Calculated properties

According to DFT-PBE, Cr3Si-type trimolybdenum silicide has a cell volume per atom of 14.8 Å3/atom. In the lab, Mo3Si (Pm-3n) shows a volume of 14.61 Å³/atom (diffraction).
At the PET-OMat-S (machine-learned potential) level, Ge2Sb2S5 [Cm] shows a cell volume per atom of 24.8 Å3/atom.
According to PET-OMAD-S (machine-learned potential), TaNb3CN3 [Pmm2] (+1% uniaxial strain along [001]) has a cell volume per atom of 10.9 Å3/atom.
At the DFT-PBEsol level, CuAuSn8 [C222] shows a cell volume per atom of 25.6 Å3/atom.